Computed values

trigonal ZnHgCdSe3 [P3m1] by PBEsol (remark: without LO-TO splitting) -> ω_max(Γ) 216 cm-1
tetragonal ordered InP0.5As0.5 [P-4m2], (001) plane strained biaxially by +2.25%, remaining dimensions unchanged by LDA (remark: without LO-TO splitting) -> ω_max(Γ) 285 cm-1
trigonal CoPb2Se2Te [P3m1] by MACE-MPA-0 (machine-learned potential) (remark: without LO-TO splitting) -> ω_max(Γ) 178 cm-1
tetragonal TaTiBa2O6 [P4/mmm] by PBE (remark: without LO-TO splitting) -> ω_max(Γ) 579 cm-1
rhombohedral ordered Sn0.625Si0.375 [R3m] by PET-OMat-S (machine-learned potential) (remark: without LO-TO splitting) -> ω_max(Γ) 326 cm-1
MgZnO2 [Cmmm], +0.8% biaxial strain in the (001) plane by r2SCAN (remark: without LO-TO splitting) -> ω_max(Γ) 602 cm-1
trigonal AlGaNP [P3m1] by LDA (remark: without LO-TO splitting) -> ω_max(Γ) 556 cm-1
α-stannous oxide, biaxially strained by -1.2% in the (001) plane by r2SCAN+D3(BJ) (remark: without LO-TO splitting) -> ω_max(Γ) 500 cm-1
Ge2SiC [P-6m2] by rev-vdW-DF2 (remark: without LO-TO splitting) -> ω_max(Γ) 486 cm-1
rhombohedral ordered Ga0.6Al0.4Sb0.2As0.8 [R3m] by MACE-MPA-0 (machine-learned potential) (remark: without LO-TO splitting) -> ω_max(Γ) 333 cm-1
trigonal MoSSe [P-3m1], biaxially strained by -4.5% in the (0001) plane by LDA (remark: without LO-TO splitting) -> ω_max(Γ) 461 cm-1 [observed: MoSSe (P3m1): highest zone-centre phonon = 442 cm⁻¹ (film, 1 layer, 10 K, Raman)]
trigonal Al2YSi2 [P-3m1], under 4 GPa by SevenNet-0 (machine-learned potential) (remark: without LO-TO splitting) -> ω_max(Γ) 366 cm-1